Computed values

optB88-vdW run on tetragonal SnGe (space group P4/nmm, tetragonal) finished: E_f = 0.24 eV atom⁻¹
GLLB-SC run on cubic SnC2N4 (space group Pn-3m, cubic) finished: calculated smallest direct gap = 6.287 eV
HSE06 run on orthorhombic NiMg2N2 (space group Fmmm, orthorhombic) finished: largest on-site spin moment = 1.392 Bohr magnetons
HSE06 run on Nb5V (space group Cmmm) (remark: without LO-TO splitting) finished: maximum zone-center phonon frequency (no LO-TO splitting) = 249 cm⁻¹
LDA run on tetragonal Ga2CuAgSe4 (space group I-4, tetragonal), at 4 GPa finished: calculated smallest direct gap = 0.249 eV
DD-RSH-CAM run on rhombohedral ZnLuPO (space group R-3m, rhombohedral) finished: calculated smallest direct gap = 2.070 eV
r2SCAN run on Mg2NH (space group R-3m) finished: volume = 11.0 A^3/atom
r2SCAN run on orthorhombic InPrSe2 (space group Amm2, orthorhombic) finished: volume = 26.0 A^3/atom
HSE06 run on Ba4Zr3PbO12 (space group Im-3m) finished: calculated Eg = 3.98 eV
r2SCAN run on trigonal SnSi3Ge4 (space group P3m1, trigonal) finished: a = 4.013 angstrom, c = 13.25 angstrom, volumetric mass density = 4.435 g/cm³, average nearest-neighbour interatomic distance = 2.441 angstrom, shortest Si nearest-neighbour distance = 2.410 angstrom, maximum distance from Si to its first-shell neighbors = 2.605 angstrom
PBEsol run on VWP2 (space group P-3m1) finished: volume = 13.5 A^3/atom
PBEsol run on monoclinic RbI2 (space group C2/m, monoclinic) finished: volume = 47.7 A^3/atom
r2SCAN run on orthorhombic CaBaSe6 (space group Amm2, orthorhombic) finished: E_f = -1.04 eV atom⁻¹
MS-B86bl run on tetragonal CuTaGeSi (space group P4/nmm, tetragonal) finished: E_f = -0.25 eV atom⁻¹
PBEsol run on tetragonal TiRb2Br4Cl2 (space group I4/mmm, tetragonal) finished: E_f = -1.72 eV atom⁻¹
PBEsol run on cubic WVNbTa (space group F-43m, cubic) finished: volume = 15.9 A^3/atom
LDA run on SrCd2F6 (space group P-31m) finished: directional harmonic mean hole mass ⟨1/mh*⟩⁻¹ = 3.467 m_0, Hill shear modulus = 18.94 GPa, E_Hill = 51.85 GPa, elastic tensor component C11 = 110.1 GPa, elastic tensor component C12 = 73.12 GPa
HSE06 run on tetragonal RuSrBa2O6 (space group I4/m, tetragonal), -0.5% biaxial strain in the (001) plane (remark: not the ground state) finished: volume = 15.3 A^3/atom
r2SCAN+rVV10 run on rhombohedral NiPt (space group R-3m, rhombohedral), +1% biaxial strain in the (11-20) plane finished: density of electronic states g(E) within roughly 0.2 eV on either side of the Fermi level = 0.611 states/eV per atom, mean carrier speed at the Fermi energy = 5.522 10⁵ m/s, spin polarization near EF = -41.18 %, largest on-site spin moment = 0.989 Bohr magnetons, strain energy = 3.478 meV/atom, direction-averaged in-plane stress σip (positive for tension) = 4.140 GPa; vs expt.: unstrained Ni0.5Pt0.5 (alloy, Fm-3m): ordered moment 0.28 μB (for Ni, magnetic diffuse neutron scattering)
r2SCAN run on half-Heusler IrTaGe finished: volume = 17.9 A^3/atom
r2SCAN run on trigonal Cd4SSe3 (space group P3m1, trigonal) finished: E_f = -0.77 eV atom⁻¹
PBEsol run on YNiB2 (space group Amm2), at 6 GPa finished: lowest zone-centre optic mode frequency (negative when imaginary) = 154.5 cm⁻¹
PBEsol run on tetragonal LaMgGe2 (space group P4/mmm, tetragonal) finished: θD^el = 305.8 K
SevenNet-l3i5 (machine-learned potential) run on tetragonal Cu2PtHf3 (space group P4/mmm, tetragonal) finished: E_f = -0.44 eV atom⁻¹